Calculated properties

Within PET-MAD-S 1.6 (machine-learned potential), Fr2ZnF5 (space group P4/mmm, No. 123) ([110] axis strained uniaxially by +2%) (remark: without LO-TO splitting) is found to have a highest phonon wavenumber at q = 0 (without LO–TO splitting) of 375 cm-1.

Sc2AlN3 (space group C2/m, No. 12) was studied in PBEsol (remark: without LO-TO splitting), where its highest phonon wavenumber at q = 0 (without LO–TO splitting) equals 737 cm-1.

Within Hartree-Fock, K2Li4BiAs (space group Pmm2, No. 25) is found to have a calculated E_g^dir of 5.175 eV.

Within HSE06, InAlSb2 (space group R3m, No. 160) ([11-20] axis strained uniaxially by +1.6%) is found to have a calculated E_g^dir of 0.952 eV, a strain-induced change in total energy of 1.841 meV/atom and a uniaxial stress (tension positive) of 1.141 GPa.

Within r2SCAN, orthorhombic nickel monogermanide is found to have a min. optical phonon freq. at Γ (imag. as negative) of 104.5 cm-1.

Within r²SCAN-L, Y4RuAg3 (space group P4/mmm, No. 123) is found to have a mean atomic volume of 22.9 Å³ per atom.

AgAuO2 (space group Pmmm, No. 47) was studied in WC, where its density of states within about 0.2 eV of the Fermi energy equals 0.358 states/eV per atom and its average Fermi velocity equals 3.093 10⁵ m/s.

MgCdPb2N4 (space group I-4, No. 82) was studied in r2SCAN, where its min. optical phonon freq. at Γ (imag. as negative) equals 95.64 cm-1.

SrMg2As2 (space group P-3m1, No. 164) ([0001] axis strained uniaxially by +3%) was studied in PBEsol, where its mean atomic volume equals 25.1 Å³ per atom.

CaAuSi3 (space group I4mm, No. 107) was studied in r²SCAN+SOC, where its calculated E_gap equals 0.00 eV.

Within r2SCAN, Pd2AgSn (space group Fm-3m, No. 225) is found to have a density of states within about 0.2 eV of the Fermi energy of 0.366 states/eV per atom and an average Fermi velocity of 9.889 10⁵ m/s.

Within HSEsol, CaBe2As2 (space group P-3m1, No. 164) is found to have a calculated E_g^dir of 2.082 eV.

Within optB88-vdW, ZrWS2Te2 (space group P3m1, No. 156) is found to have a mean atomic volume of 24.2 Å³ per atom.

WGe2 (space group I4/mmm) (+1% uniaxial strain along [110]) was studied in PET-MAD-S 1.6 (machine-learned potential) (remark: without LO-TO splitting), where its highest phonon wavenumber at q = 0 (without LO–TO splitting) equals 263 cm-1.

CdInAsS (space group R3m) was studied in PBEsol (remark: doubtful: the gap is so narrow that the bands may be crossed or inverted), where its calculated E_g^dir equals 0.018 eV.

Within rVV10, GeBi2Te4 (space group R-3m, No. 166) ([0001] axis strained uniaxially by -1.5%) is found to have a mean atomic volume of 33.7 Å³ per atom. Measurements on unstrained GeBi2Te4 (R-3m) find a volume of 29.61 Å³/atom (diffraction).